{"compound": "MnB₄ (manganese tetraboride)", "space_group": "P6₃/mmc, hexagonal", "system": "(101̄0) surface plane", "method": "r2SCAN", "surface energy σ [J m⁻²]": 2.48}
{"compound": "BeCoFe", "space_group": "I4mm, tetragonal", "method": "r2SCAN", "G [GPa]": 73, "Young's modulus E [GPa]": 190}
{"compound": "IrMgBa₂O₆", "space_group": "Fm3̄m, cubic", "system": "temperature: 300", "method": "Boltzmann equation in the hybrid HSE06", "average phonon linewidth-to-frequency ratio at room temperature from the Boltzmann transport equation with HSE06 [%]": 2.01, "ratio of coherences' conductivity κC to total lattice thermal conductivity at room temperature (Boltzmann equation, HSE06) [%]": 3.10}
{"compound": "Ni₃Hg₂TeO₈", "space_group": "R3̄m, rhombohedral", "method": "r²SCAN+U", "cell volume per atom [Å³/atom]": 12.5}
{"compound": "TaHgO₃", "space_group": "P4₁2₁2, tetragonal", "method": "r2SCAN", "theoretical density [g cm⁻³]": 9.58, "decomposition energy ΔEd (compound minus competing phases) [meV atom⁻¹]": -19, "cohesive energy [eV atom⁻¹]": 5.67}
{"compound": "InSnTaO6", "space_group": "P42nm", "system": "temperature: 300", "method": "Boltzmann equation in r²SCAN", "mean κ_lat at room temperature obtained by solving the phonon Boltzmann equation with r2SCAN force constants [W/m-K]": 16.70, "minimum over directions of the r2SCAN lattice thermal conductivity (LTC) at room temperature [W/m-K]": 16.4, "κL,max/κL,min at room temperature (r2SCAN, BTE)": 1.05, "mean fractional phonon linewidth at room temperature from r²SCAN Boltzmann transport calculations [%]": 1.39, "fraction of the phonon thermal conductivity carried by interband tunneling at room temperature (r2SCAN BTE) [%]": 3.10}
{"compound": "CuAsTeSe", "space_group": "Pnma, orthorhombic", "system": "temperature: 600, bands: hse06, carriers: electrons, doping: 19", "method": "strained cells' levels (r²SCAN, without spin-orbit coupling)", "CBM deformation potential E_def [eV]": 3.8}
{"compound": "BeCl₂ (beryllium chloride)", "space_group": "I4̄2d, tetragonal", "method": "r²SCAN+rVV10", "ΔEf [eV atom⁻¹]": -1.70, "experimental value": "BeCl2 (phase not stated): formation enthalpy = -468.6 kJ/mol (298 K)"}
{"compound": "ordered ZnHf₀.₅Ti₀.₅N₂", "space_group": "Pmn2₁, orthorhombic", "method": "HSE06", "computed smallest direct gap [eV]": 3.91, "computed band-gap energy (incl. SOC) [eV]": 3.78, "theoretical density [g cm⁻³]": 6.77, "decomposition energy ΔEd (compound minus competing phases) [meV atom⁻¹]": 29}
{"compound": "Au3SbS3", "space_group": "R3c", "system": "temperature: 300", "method": "r²SCAN+rVV10", "phonon thermal conductivity along the c axis at room temperature from r2SCAN Boltzmann transport calculations [W/m-K]": 1.38}
{"compound": "SrK₃Te", "space_group": "P4/nmm, tetragonal", "method": "r2SCAN", "theoretical density [g cm⁻³]": 1.79, "decomposition energy ΔEd (compound minus competing phases) [meV atom⁻¹]": 59, "cohesive energy [eV atom⁻¹]": 2.08, "total DOS at the Fermi energy [per eV per atom]": 0.49}
{"compound": "ordered CuGa₀.₅Al₀.₅Se₂", "space_group": "I4̄, tetragonal", "method": "HSE06", "computed smallest direct gap [eV]": 1.78, "computed band-gap energy (incl. SOC) [eV]": 1.73, "experimental value": "CuGa0.5Al0.5Se2 (alloy): band gap = 2.21 eV (single crystal, 10 K, from A exciton series, wavelength-modulated reflectivity)"}
{"compound": "Y2Mo3O12", "space_group": "C2/c", "system": "temperature: 300", "method": "HSE06", "fractional four-phonon scattering rate Γ4/Γ_tot of heat-carrying phonons at room temperature from the HSE06 Boltzmann transport equation (BTE) [%]": 7.6, "phonon MFP at 50% of cumulative κL at room temperature from the HSE06 Boltzmann transport equation [nm]": 12.9}
{"compound": "Zr₂Sc₂YN₅", "space_group": "R3̄m, rhombohedral", "system": "spin-orbit: if heavy", "method": "anisotropic Eliashberg theory in r²SCAN", "anisotropic Eliashberg Tc with the r2SCAN functional (incl. SOC correction, if any) [K]": 4.1}
{"compound": "Tl2Si2O5", "space_group": "P63/mmc", "method": "HSE06", "ΔEf [eV atom⁻¹]": -2.19}
{"compound": "Al₃W₅", "space_group": "P4̄m2, tetragonal", "method": "r2SCAN", "net magnetization [μ_B/atom]": 0.00}
{"compound": "Cu₂PmBS₄", "space_group": "I4̄2m, tetragonal", "method": "r2SCAN", "B0 [GPa]": 97}
{"compound": "Zn₈BeAs₆", "space_group": "P2₁, monoclinic", "method": "r2SCAN", "B0 [GPa]": 72}
{"compound": "Al₃PtCo₂", "space_group": "P3̄m1, trigonal", "system": "(011̄1) surface plane", "method": "r2SCAN", "workfunction [eV]": 4.51}
{"compound": "CoBe₂CuO₄", "space_group": "P6₃/mmc, hexagonal", "method": "r²SCAN+U", "a-axis lattice thermal conductivity κ_lat at room temperature (r2SCAN+U, phonon BTE) [W/m-K]": 150.37, "r2SCAN+U phonon thermal conductivity in the b direction at room temperature from the Boltzmann transport equation [W/m-K]": 150.37, "κph ∥ c (300 K, BTE, r2SCAN with Hubbard U) [W/m-K]": 55.94, "maximum directional κL at room temperature from the r2SCAN+U phonon Boltzmann transport equation [W/m-K]": 150.37, "mean free path at which the normalized cumulative κph reaches 0.5 at room temperature in r²SCAN+U BTE calculations [nm]": 79.4, "directionally averaged isotopically pure lattice thermal conductivity κ_lat at room temperature from the Boltzmann transport equation with r²SCAN+U [W/m-K]": 122.98}
{"compound": "Rh2WO6", "space_group": "P42/mnm", "method": "r²SCAN+U", "remark": "without LO-TO splitting", "highest optical phonon frequency at Γ [cm^-1]": 829}
{"compound": "VNb₂HfC₃N", "space_group": "P4/mmm, tetragonal", "method": "r2SCAN", "theoretical density [g cm⁻³]": 8.75, "cohesive energy [eV atom⁻¹]": 7.35, "total DOS at the Fermi energy [per eV per atom]": 0.369}
{"compound": "SnGa₃LiP₄", "space_group": "P3m1, trigonal", "system": "temperature: 300", "method": "r²SCAN+rVV10", "highest principal lattice thermal conductivity (LTC) at room temperature from an r2SCAN phonon BTE calculation [W/m-K]": 23.34, "isotopically pure average lattice thermal conductivity at room temperature (r2SCAN, BTE) [W/m-K]": 18.07, "four-phonon scattering rate of heat-carrying phonons normalized to their total rate at room temperature (Boltzmann equation, r2SCAN functional) [%]": 9.9, "phonon mean free path at which the normalized cumulative κL reaches 0.5 (BTE with r2SCAN, T = 300 K) [nm]": 127.6, "κL along a at room temperature (BTE, r2SCAN) [W/m-K]": 23.34, "r2SCAN lattice thermal conductivity κL in the b direction at room temperature from the phonon Boltzmann equation [W/m-K]": 23.34}
{"compound": "CsGe8H", "space_group": "P21/m", "system": "wavelength: 193", "method": "HSE06 with independent particles, at long wavelengths", "static refractive index (HSE06, independent-particle approximation)": 3.45, "long-wavelength birefringence in the independent-particle approximation with HSE06 bands": 0.219}
{"compound": "PtNi₇", "space_group": "Fm3̄m, cubic", "method": "r2SCAN", "maximum local magnetic moment [Bohr magnetons]": 0.93, "saturation magnetisation μ_0M_s [T]": 0.73, "spin polarization ratio at the Fermi energy (absolute value) [%]": 72, "magnetic energy difference ΔE = E_other − EFM (lowest-energy other order) [meV per magnetic atom]": 66}
{"compound": "MoO₃ (molybdic oxide)", "space_group": "P2₁, monoclinic", "method": "r2SCAN", "cell volume per atom [Å³/atom]": 13.4, "experimental value": "MoO3 (Pnma): volume = 12.69 Å³/atom (diffraction)"}
{"compound": "SrV2O6", "space_group": "Pnma", "method": "r2SCAN", "ΔEf [eV atom⁻¹]": -2.82}
{"compound": "ilmenite-type zinc metagermanate", "method": "r2SCAN", "high-frequency dielectric constant ε∞ (r2SCAN)": 4.01}
{"compound": "PtZrGe", "space_group": "F4̄3m, cubic", "system": "carriers: holes", "method": "full matrix elements in PBEsol, on HSE06's bands", "μp (full-matrix-element calculation) [cm2/V·s]": 190}
{"compound": "CuNb₂Hf", "space_group": "P4/nmm, tetragonal", "system": "spin-orbit: if heavy", "method": "Eliashberg theory (on r²SCAN's linear response, with PBEsol's spin-orbit correction)", "superconducting critical temperature Tc from the isotropic Eliashberg equations [K]": 13.5, "anisotropic Eliashberg Tc with the r2SCAN functional (incl. SOC correction, if any) [K]": 14.3, "electron-phonon coupling strength": 1.28, "α²F-weighted log-average phonon energy from r2SCAN, including any correction for SOC [meV]": 12.5, "r2SCAN electronic specific heat coefficient γ, including any spin-orbit correction [mJ/(mol K²)]": 22.89, "clean-limit London penetration depth (r2SCAN, with any spin-orbit correction) [nm]": 55}
{"compound": "TaFe₂O₅", "space_group": "P1̄, triclinic", "method": "derived from displacements and Berry phases for the dielectric response (r²SCAN+U)", "mean polar phonon frequency [cm^-1]": 78}
{"compound": "Ag₂SiTe₃", "space_group": "Cc, monoclinic", "system": "(0 1 0) surface plane", "method": "r²SCAN+rVV10", "surface energy σ [J m⁻²]": 0.46}